Formula	Symmetry	Case	Functional	Remark	Result	experiment
CoPt3O6	P21/m	-	r²SCAN	-	magnetization M 0.00 μB/atom	-
LiHf3N4	I-43m	-	r²SCAN, for the best-conducting or the mean polarisation	above a zero of ε1 at 1.78 eV that is too damped to count	lowest plasmon energy for the most conductive or the average polarisation 16.19 eV	-
LaAgO2	R-3m	-	r²SCAN	-	r2SCAN-BTE κl ∥ a at 300 K 7.79 W/(m K); lattice thermal conductivity along the b axis at 300 K (BTE, r2SCAN) 7.79 W/(m K); c-axis phonon thermal conductivity κph at T = 300 K (Boltzmann transport equation, r²SCAN meta-GGA) 9.34 W/(m K); MFP below which phonons contribute 50% of κ_lat at 300 K (r²SCAN, BTE) 39.4 nm; r2SCAN-BTE orientationally averaged lattice thermal conductivity at 300 K in the isotopically pure limit 8.34 W/(m K); Γ_4ph/Γ_total of heat-carrying phonons at 300 K (r2SCAN, BTE) 13.9 %	-
LaTiRuO6	P6322	-	r²SCAN+U, quasi-harmonic to first order	-	directionally averaged coefficient of linear thermal expansion αL at 300 K from r2SCAN+U 4.5 ppm/K; r²SCAN+U average coefficient of linear thermal expansion between 300 and 1000 K 5.7 ppm/K; mode-averaged Gruneisen parameter ⟨γ⟩ at T = 300 K calculated with r²SCAN+U 0.83; thermal pressure coefficient (∂P/∂T)_V at 300 K (r2SCAN+U) 1.98 MPa/K	-
Zn2GeTe4	I-4	temperature: 300	Boltzmann equation in PET-MAD, on a structure that the potential relaxed and DFT didn't	-	mean phonon thermal conductivity κph at 300 K from the Peierls-Boltzmann equation with a learned interatomic potential 5.81 W/(m K); κph at 300 K along the most thermally conductive direction, from the BTE using a machine learning potential (MLP) 6.21 W/(m K); smallest eigenvalue of κ_lat (ML potential, phonon BTE, T = 300 K) 5.01 W/(m K); κph anisotropy ratio (max/min, 300 K, MLFF + BTE) 1.24; direction-averaged LTC in the isotopically pure limit at 300 K (MLP-based phonon BTE) 6.00 W/(m K); mean frequency-normalised phonon linewidth at 300 K from MLIP-based Boltzmann transport 0.97 %	-
r-BS	R-3m	-	rev-vdW-DF2	-	volume 13.7 A^3/atom	-
Cu3CdO4	Pm-3n	temperature: 300, grain: 50	Boltzmann equation in PET-OMat, on a structure that the potential relaxed and DFT didn't	-	mean LTC in 50 nm grains at 300 K from Boltzmann transport calculations using a machine-learned force field 4.01 W/(m K)	-
BaMg2Si2O7	C2/c	-	r²SCAN, at 300 K with vibrations	-	r2SCAN volume at 300 K including vibrational effects 13.37 A^3/atom	volume 13.19 Å³/atom (diffraction)
ordered GeTe0.75Se0.25	Pm	-	r²SCAN+rVV10	-	volumetric mass density 5.74 g/cm^3; decomposition energy (negative if stable) 61 meV/atom; E_coh per atom 3.36 eV per atom	-
Pd2Au3	C2/m	spin-orbit: if heavy	Ziman's formula (on r²SCAN's electron-phonon coupling, with PBEsol's spin-orbit correction)	-	phonon-limited TCR at 300 K (r2SCAN, including any SOC correction) 0.349 % per K	-
Zn2Ge5N8	Pmn21	-	HSE	-	calculated direct band gap 2.96 eV; calculated band gap with SOC 2.95 eV	-
Y3InN2	P63/mmc	-	r²SCAN	-	r2SCAN Fermi-surface spread of the superconducting gap Δk, including any spin-orbit correction 239 %; clean-limit London penetration depth (r2SCAN, with any spin-orbit correction) 64 nm; clean-limit coherence length (r2SCAN, with any SOC correction) 387 nm; λep⟨(ħω)²⟩ in r²SCAN, including any correction for spin–orbit coupling 249 meV²; logarithmic moment ω_log of the Eliashberg spectral function at the r2SCAN level, after any spin-orbit correction 10.1 meV; clean-limit depairing current density 6 MA/cm²	-
Ag2PdO3	Imma	-	r²SCAN	-	ΔEf -0.12 eV per atom	-
Na7Au9S8	C2	temperature: 300	Boltzmann equation in PET-MAD, on a structure that the potential relaxed and DFT didn't	-	relative coherence contribution to the lattice thermal conductivity at 300 K (BTE, machine-learned potential) 29.00 %; four-phonon scattering fraction for heat-carrying phonons at 300 K (BTE, MLIP) 19.0 %; phonon MFP at 50% of cumulative κL at 300 K from the Boltzmann transport equation with an MLIP 14.6 nm; 300 K lattice thermal conductivity (LTC) along a from the Peierls–Boltzmann equation using a machine-learned potential 0.60 W/(m K); MLIP-BTE κl ∥ b at 300 K 0.59 W/(m K); lattice thermal conductivity κL in the c direction at 300 K from the phonon BTE with a machine learning interatomic potential 0.64 W/(m K)	-
Sc3Te2Se	R-3m	-	r²SCAN	-	compression modulus 75 GPa	-
Na3Li3ZnO4 (21-30)	P63mc	-	r²SCAN	-	surface energy per unit area 0.58 J m-2	-
Cr9O14	R32	-	r²SCAN+U	-	compression modulus 191 GPa	-
Hf2TiTaAl3	P6mm	-	fully quasi-harmonic phonons in HSE06 (with r²SCAN's k-mesh correction)	-	average linear thermal expansion coefficient at 300 K (HSE06, full QHA) 7.7 ppm/K	-
VW6O12	R-3	-	r²SCAN	-	compression modulus 127 GPa	-
Na6MnO4	P63mc	-	r²SCAN	-	largest atom-resolved magnetic moment 3.81 μB; net magnetization 0.00 T; E(lowest non-FM order) − E(FM) -1 meV per magnetic atom	-
Ni3GaAlGe	P-6m2	-	GGA-PBEsol	-	volume 13.7 A^3/atom	-
PtGaS	P21/c	-	HSE	-	ΔEf -0.56 eV per atom	-
NbOCl	R3m	-	r²SCAN, static, by perturbation theory	-	static powder d_eff 82.60 pm/V; max. static d_eff (all polarizations parallel) 110.40 pm/V	-
LiAl2C2	P-3m1	-	GGA-PBEsol	-	volumetric mass density 2.60 g/cm^3; decomposition energy (negative if stable) 256 meV/atom; density of states at the Fermi level 0.52 per eV per atom	-